First-principles data

Task: estimate the LDA result for monoclinic BiSb3O8 (C2, #5).
Answer: theoretical smallest direct gap 2.458 eV

Q: What does LDA (VWN) give for monoclinic LaAuSe2 (C2/m, #12) (biaxial ε∥ = -3%, (001) plane)?
A: The theoretical smallest direct gap is 0.936 eV.

Task: estimate the HSE result for rhombohedral In5Ga2As7 (R3m, #160).
Answer: theoretical smallest direct gap 0.379 eV

Task: estimate the r²SCAN result for monoclinic KGaSe2 (C2/c, #15) (biaxial ε∥ = +2.4%, (001) plane).
Answer: theoretical smallest direct gap 3.002 eV

Task: estimate the evGW0@PBEsol result for monoclinic AuAlS2 (C2/c, #15).
Answer: theoretical smallest direct gap 1.877 eV

Task: estimate the DD-r2SCANH+SOC result for rhombohedral Mg3ZnGe2O8 (R-3m, #166).
Answer: theoretical smallest direct gap 6.062 eV

Q: What does HSE give for rhombohedral ScInAl2N4 (R-3m, #166) (biaxial ε∥ = -1.2%, (0001) plane)?
A: The theoretical smallest direct gap is 3.523 eV.

Q: What does HSE give for Cd4HgSe5 (I-4)?
A: The theoretical smallest direct gap is 1.136 eV.

Q: What does HSE give for GeCd2Zn3O6 (R3)?
A: The theoretical smallest direct gap is 2.780 eV and the hole effective mass (harmonic mean over directions) is 0.839 m_0.

Task: estimate the HSE result for r-BN (biaxial ε∥ = -1.5%, (0001) plane).
Answer: theoretical smallest direct gap 6.239 eV
Experiment gives BN (hexagonal (layered), P63/mmc) a smallest direct gap of 6.42 eV (film, 300 K, photocurrent excitation spectroscopy).

Q: What does LAK give for alpha-GaN (strained +2.25% in shear between [1-100] and [11-20])?
A: The theoretical smallest direct gap is 2.450 eV.
Measurements on unstrained GaN (hexagonal, P63mc) find a band gap of 3.4 eV.

Q: What does HSE give for cotunnite HfO2 (Pnma) (-3% uniaxial strain along [010], other dimensions held)?
A: The theoretical smallest direct gap is 4.679 eV.
In the lab, unstrained HfO2 (phase not stated) shows a smallest direct gap of 5.9 eV.

Q: What does HSE give for orthorhombic RbKAuAs (Ama2, #40)?
A: The theoretical smallest direct gap is 1.671 eV.

Task: estimate the HSE result for trigonal CaRhO6Br (P312, #149) (at the lattice parameters of CaRhO6I).
Answer: theoretical smallest direct gap 1.868 eV

Q: What does HSE give for monoclinic SrGe4O9 (C2, #5) (at the lattice parameters of CaGe4O9)?
A: The theoretical smallest direct gap is 5.370 eV.

Task: estimate the DSH result for cubic AlAs (biaxial ε∥ = +2%, (111) plane).
Answer: theoretical smallest direct gap 2.628 eV
Experimentally, unstrained AlAs (zincblende, F-43m) has a smallest direct gap of 3.03 eV (300 K, excitonic gap, high impurity content, photoluminescence).